Calculated properties

rocksalt ZrN
functional: DFT-LDA
volume per atom: 11.6 Å3/atom
lab value: volume 11.99 Å³/atom (diffraction)